Simulation summary

trirutile Ta2ZnO6, (100) plane strained biaxially by +1% | PBEsol | absorption edge at α = 10 μm⁻¹ 3.436 eV | reflectance R at λ = 589 nm 19.62 % | n(589 nm) 2.591 | extinction coefficient k at 589 nm 0.000 | n(193 nm) 1.599 | extinction coefficient k at 193 nm 1.262
Ta3Ba4LiO12 (Im-3m) | GW (G0W0 from r2SCAN) | absorption edge at α = 10 μm⁻¹ 5.046 eV | reflectance R at λ = 589 nm 12.49 % | n(589 nm) 2.093 | extinction coefficient k at 589 nm 0.000 | n(193 nm) 2.389 | extinction coefficient k at 193 nm 0.941
B4BiAsSb2 (Amm2) | B3PW91 | absorption edge at α = 10 μm⁻¹ 3.617 eV | reflectance R at λ = 589 nm 28.93 % | n(589 nm) 3.328 | extinction coefficient k at 589 nm 0.022 | n(193 nm) 2.895 | extinction coefficient k at 193 nm 3.563
Mg3N2 (P-3m1) | HSE12s | absorption edge at α = 10 μm⁻¹ 4.036 eV | reflectance R at λ = 589 nm 14.18 % | n(589 nm) 2.208 | extinction coefficient k at 589 nm 0.000 | n(193 nm) 2.353 | extinction coefficient k at 193 nm 1.122 [expt.: Mg3N2 (Ia-3): refractive index 2.3 (film, at 886 nm, spectroscopic ellipsometry)]
Be2Si2NAs3 (C2) | HSE06 | absorption edge at α = 10 μm⁻¹ 2.982 eV | reflectance R at λ = 589 nm 28.33 % | n(589 nm) 3.276 | extinction coefficient k at 589 nm 0.033 | n(193 nm) 2.425 | extinction coefficient k at 193 nm 2.611
SiI4 (I-43m) | M06-2X | absorption edge at α = 10 μm⁻¹ 6.801 eV | reflectance R at λ = 589 nm 7.076 % | n(589 nm) 1.725 | extinction coefficient k at 589 nm 0.000 | n(193 nm) 2.171 | extinction coefficient k at 193 nm 0.026
CdAs2 (I4122), (110) in-plane biaxial strain of +2%, no out-of-plane cell relaxation | mBEEF | absorption edge at α = 10 μm⁻¹ 1.720 eV | reflectance R at λ = 589 nm 42.92 % | n(589 nm) 4.523 | extinction coefficient k at 589 nm 1.093 | n(193 nm) 1.270 | extinction coefficient k at 193 nm 2.169
Cs4Li2PBi (Amm2) | DD-RSH-CAM | absorption edge at α = 10 μm⁻¹ 2.345 eV | reflectance R at λ = 589 nm 26.77 % | n(589 nm) 3.127 | extinction coefficient k at 589 nm 0.219 | n(193 nm) 1.052 | extinction coefficient k at 193 nm 0.973
ordered AlAs0.75Sb0.25 (I212121) | DD-PBE0 | absorption edge at α = 10 μm⁻¹ 2.964 eV | reflectance R at λ = 589 nm 29.38 % | n(589 nm) 3.367 | extinction coefficient k at 589 nm 0.040 | n(193 nm) 1.284 | extinction coefficient k at 193 nm 2.702
Al4In2PSb5 (P3m1) | r2SCAN | absorption edge at α = 10 μm⁻¹ 2.346 eV | reflectance R at λ = 589 nm 35.58 % | n(589 nm) 3.939 | extinction coefficient k at 589 nm 0.251 | n(193 nm) 0.935 | extinction coefficient k at 193 nm 2.339
Cu2ZnGeS4 (Ama2), -3% biaxial strain in the (001) plane | PBEsol | absorption edge at α = 10 μm⁻¹ 1.378 eV | reflectance R at λ = 589 nm 29.38 % | n(589 nm) 3.132 | extinction coefficient k at 589 nm 0.816 | n(193 nm) 2.314 | extinction coefficient k at 193 nm 2.089 [expt.: unstrained Cu2ZnGeS4 (phase not stated): refractive index 2.65 (at 886 nm, at photon energy 1.4 eV)]
perovskite MgGeO3 (Pnma) | r2SCANh | absorption edge at α = 10 μm⁻¹ 5.513 eV | reflectance R at λ = 589 nm 9.098 % | n(589 nm) 1.864 | extinction coefficient k at 589 nm 0.000 | n(193 nm) 2.111 | extinction coefficient k at 193 nm 0.272 [expt.: MgGeO3 (phase not stated): refractive index 1.741 (at 589 nm, least principal value)]